{"compound": "AuSnAs", "space_group": "P3m1", "method": "BEEF-vdW", "calculated band gap [eV]": 0.00}
{"compound": "CN", "space_group": "Pnnm", "system": "(010) surface, 15.8 Å film", "method": "hybrid DFT (HSE06)", "calculated band gap [eV]": 0.00}
{"compound": "Ti3Co(100) surface", "space_group": "Imm2", "system": "film thickness 7.1 Å", "method": "DFT (r2SCAN)", "calculated band gap [eV]": 0.00, "measured": "bulk Ti3Co (phase not stated): band gap 0 eV (a metal, no gap)"}
{"compound": "ZrSe2", "space_group": "R-3m", "system": "sheet, 4 layers", "method": "TASK", "calculated band gap [eV]": 1.12, "measured": "ZrSe2 (P-3m1): band gap 1.1 eV (film, doped, 1 layer, 300 K, ARPES)"}
{"compound": "WRu12(001) surface", "space_group": "Im-3", "system": "film thickness 10.7 Å", "method": "hybrid DFT (HSE06)", "calculated band gap [eV]": 0.00}
{"compound": "TiIr3(10-11) surface", "space_group": "P63/mmc", "system": "film thickness 9.6 Å", "method": "DFT (r2SCAN)", "calculated band gap [eV]": 0.00}
{"compound": "theta-Al2O3", "space_group": "C2/m", "system": "(100) surface, 11.5 Å film", "method": "revTPSS", "calculated band gap [eV]": 4.63, "measured": "bulk Al2O3 (θ, C2/m): band gap 7.4 eV"}
{"compound": "RuCoCu", "space_group": "P-3m1", "system": "(10-10) surface, 8.9 Å film", "method": "hybrid DFT (HSE06)", "calculated band gap [eV]": 0.00}
{"compound": "BaSr3Zn2(110) surface", "space_group": "C2/m", "system": "film thickness 12.8 Å", "method": "HSEsol", "calculated band gap [eV]": 0.00}
{"compound": "Ca4AuSnN2", "space_group": "Amm2", "system": "(010) surface, 7.0 Å film", "method": "HSEsol", "calculated band gap [eV]": 0.00}
{"compound": "Ca4Tl4S4Br3Cl", "space_group": "R3m", "method": "vdW-DF-C09", "calculated band gap [eV]": 2.38}
{"compound": "Na3Ba3PBi2", "space_group": "P-62m", "method": "GW (G₀W₀@r2SCAN)", "calculated band gap [eV]": 1.15}
{"compound": "Hf9Ta2NbO3", "space_group": "P-3m1", "method": "PBEsol+DMFT", "calculated band gap [eV]": 0.00}
{"compound": "La5PAs4(010) surface", "space_group": "Immm", "system": "film thickness 6.1 Å", "method": "DFT (PBEsol)", "calculated band gap [eV]": 0.00}
{"compound": "CdSnPAs", "space_group": "I212121", "method": "DFT (PBEsol)", "calculated band gap [eV]": 0.00}
{"compound": "RhPt5", "system": "(100) film, about 10 Å thick, with Pd for the outermost Pt", "method": "optB88-vdW", "calculated band gap [eV]": 0.00}
{"compound": "TaRh2", "space_group": "C2/m", "method": "hybrid DFT (HSE06)", "calculated band gap [eV]": 0.00}
{"compound": "Nb2WMo6", "space_group": "C2/m", "system": "(110) surface, 8.4 Å film", "method": "hybrid DFT (HSE06)", "calculated band gap [eV]": 0.00}
{"compound": "CoCu2", "space_group": "P2/m", "method": "PBEsol+DMFT", "calculated band gap [eV]": 0.00}
{"compound": "LaY2ScIn4", "space_group": "R-3m", "method": "vdW-DF3-opt1", "calculated band gap [eV]": 0.00}
{"compound": "La2FeMoCu2Al10", "space_group": "C2", "method": "hybrid DFT (HSE06)", "calculated band gap [eV]": 0.00}
{"compound": "V6CrOs5", "space_group": "Immm", "method": "DFT (r2SCAN)", "calculated band gap [eV]": 0.00}
{"compound": "NbAu2Zn3(101) surface", "space_group": "P4/mmm", "system": "film thickness 11.1 Å", "method": "DFT (PBEsol)", "calculated band gap [eV]": 0.00}
{"compound": "AgCu7", "space_group": "P4/mmm", "system": "(110) surface, 5.5 Å film", "method": "DFT (r2SCAN)", "calculated band gap [eV]": 0.00}
{"compound": "LaAuGaAl2", "system": "(100)-oriented film, film thickness ca. 9 Å, Miller indices {100} in the underlying tetragonal lattice, Sn substitution at the outermost Al positions", "method": "hybrid DFT (HSE06)", "calculated band gap [eV]": 0.00}
{"compound": "Mn2FeB2(101) surface", "space_group": "P4/mbm", "system": "film thickness 9.0 Å", "method": "hybrid DFT (HSE06)", "calculated band gap [eV]": 0.00}
{"compound": "Mg2Ir2Al", "space_group": "Immm", "method": "DFT (PBEsol)", "calculated band gap [eV]": 0.00}
{"compound": "ZrRhGa", "space_group": "P-62m", "system": "(10-10) surface, 18.7 Å film", "method": "HSE12s", "calculated band gap [eV]": 0.00}
{"compound": "BaCoF6", "space_group": "R-3m", "method": "r2SCAN+SOC", "calculated band gap [eV]": 0.76}
{"compound": "MgBeSe2(010) surface", "space_group": "Cm", "system": "film thickness 3.8 Å", "method": "DFT (PBEsol)", "calculated band gap [eV]": 3.25}
{"compound": "CaInF6", "system": "(001) film, about 13 Å thick, with Br for the outermost F", "method": "hybrid DFT (HSE06)", "calculated band gap [eV]": 0.00}
{"compound": "Bi3SbGe2O10", "space_group": "P1", "method": "evGW@r2SCAN", "calculated band gap [eV]": 4.07}